First-principles data

| crystal | space group | system | lab value | functional | remark | result |
|---|---|---|---|---|---|---|
| kagome Fe₃Sn₂ | R-3m | - | - | revPBE+D3 | - | longitudinal speed of sound 4.84 km/s; transverse speed of sound 2.77 km/s; Debye temperature 366 K |
| Ca3Cr2Si3O12 | Ia-3d | - | a = 11.997 Å (diffraction) | RPBE | - | lattice constant a 12.240 Å |
| SrSn2Se4 | Fdd2 | - | - | vdW-DF2 | - | theoretical band gap 0.90 eV |
| V₂GeC | P6₃/mmc | - | - | revPBE+D3 | - | volume 11.3 Å³/atom |
| CdI2-type titanium dichloride | P-3m1 | - | - | r2SCAN0 | in its own antiferromagnetic order | magnetic moment 0.00 μB/atom |
| 2H-MoSe2 | P63/mmc | - | C11 191 GPa (single crystal, micro-Brillouin light scattering), C12 49 GPa (single crystal, micro-Brillouin light scattering) | r2SCAN+rVV10 | - | isotropic shear modulus 34.8 GPa; isotropic Young's modulus 84.7 GPa; isotropic Poisson's ratio 0.218; elastic constant C11 185 GPa; elastic constant C12 46.0 GPa; elastic constant C13 11.4 GPa |
| rock-salt BaS | Fm-3m | - | formation enthalpy -460 kJ/mol (298 K) | r2SCAN0 | - | formation energy -2.53 eV/atom |
| zirconium silicon sulfide | P4/nmm | - | - | optB86b-vdW | - | formation energy -1.32 eV/atom |
| Cs2SnP2Se6 | P21/c | on the r2SCAN+rVV10 structure | band gap 2.06 eV (monoclinic) | r2SCANh | - | theoretical least direct gap 2.77 eV |
| gray antimony (Sb) | - | - | bulk modulus 40.4 GPa (trigonal, single crystal, 295 K, Reuss value from single-crystal elastic constants) | r2SCAN+D4, Reuss's bound, as under hydrostatic pressure | - | bulk modulus 34 GPa |
| rock-salt europium selenide | Fm-3m | - | saturation moment per atom 3.35 μB (0 K) | PBE0 | - | magnetic moment 3.50 μB/atom |
| Cs₂MgSn₃Se₈ | P2₁2₁2₁ | structure from r2SCAN with the rVV10 vdW correction | band gap 1.92 eV (orthorhombic) | G0W0 from r2SCAN | - | theoretical least direct gap 2.69 eV |
| titanium tetrachloride | P2₁/c | - | volume 29.62 Å³/atom (150 K, diffraction) | PET-OMATPES (a learned potential that was trained on r2SCAN), at its own relaxed structure and not DFT's | - | volume 32.2 Å³/atom |
| L10 iron platinum | P4/mmm | - | FePt (L1_0, P4/mmm): Debye temperature 340 K (correlated Debye model) | DFT-PBEsol | - | longitudinal speed of sound 4.95 km/s; transverse speed of sound 2.71 km/s; Debye temperature 376 K |
| 2H-tin disulfide | P-3m1 | structure from r2SCAN with the rVV10 vdW correction | band gap 2.14 eV (300 K, optical absorption) | LC-ωPBE | - | theoretical band gap 6.96 eV |
| Mo₅Ge₃ | P6₃/mcm | - | - | optB86b-vdW | - | formation energy -0.02 eV/atom |
| Tl₃TaS₄ | I-43m | - | volume 28.20 Å³/atom (diffraction) | PBE0 | - | volume 29.6 Å³/atom |
| buetschliite (K₂Ca(CO₃)₂) | - | - | volume 13.76 Å³/atom (diffraction) | DFT (LDA) | - | volume 12.8 Å³/atom |
| CrB-type HfPt | - | - | formation enthalpy -226 kJ/mol (experimental value quoted from Gachon et al.) | BEEF-vdW | - | formation energy -1.07 eV/atom |
| B2 IrAl | - | - | - | r2SCAN0 | - | volume 13.1 Å³/atom |
| cubic BaSnO3 | Pm-3m | on the r2SCAN structure | smallest direct gap 3.5 eV (cubic perovskite, approximate) | QSGW | - | theoretical least direct gap 4.62 eV |
| zircon (ZrSiO₄) | - | - | static permittivity 12 (tetragonal) | revPBE | - | static dielectric constant 14.3 |
| bcc niobium | - | - | longitudinal speed of sound 5068 m/s (293 K), transverse speed of sound 2.1 km/s (polycrystal, 293 K), Debye temperature 275 K (compiled low-temperature limit) | optB88-vdW | - | longitudinal speed of sound 4.80 km/s; transverse speed of sound 1.43 km/s; Debye temperature 169 K |
| iron phosphorus trisulfide | C2/m | - | ordered moment 4.52 μB (monoclinic layered, single crystal, for Fe, 2 K, single-crystal neutron diffraction) | r2SCAN0 | - | spin moment of Fe 3.63 μB |
| δ-molybdenum mononitride | P6₃mc | - | shear modulus 190 GPa (ultrasonic sound velocities) | DFT-PBE | - | isotropic shear modulus 211 GPa; isotropic Young's modulus 522 GPa; isotropic Poisson's ratio 0.238; elastic constant C11 534 GPa; elastic constant C12 185 GPa; elastic constant C13 217 GPa |
| LiCAF (LiCAF) | - | - | - | vdW-DF-cx | - | bulk modulus 68 GPa |
| potassium tetraborate | P-1 | - | volume 11.92 Å³/atom (diffraction) | rev-vdW-DF2 | - | volume 11.9 Å³/atom |
| Fe2P-type Pd₂Ge | - | - | a = 6.673, c = 3.386 Å (Fe2P type) | r2SCAN-L | - | lattice constant a 6.713 Å; lattice constant c 3.549 Å |
| yttrium chloride | C2/m | - | formation enthalpy -996 kJ/mol | r2SCANh | - | formation energy -2.65 eV/atom |
| cubic Heusler Ni₂MnGa | - | - | formation enthalpy -119 kJ/mol (give or take 0.04, by high-temperature direct reaction calorimetry) | r2SCAN+D4 | - | formation energy -0.39 eV/atom |
| terbium iron garnet (Tb₃Fe₅O₁₂) | - | - | - | DFT-PBE | 4f moments left out | spin moment of Fe 3.54 μB |
| rock-salt hafnium carbide | Fm-3m | - | formation enthalpy -225.9 kJ/mol (cubic, 298 K) | DFT-PBEsol | - | formation energy -0.99 eV/atom |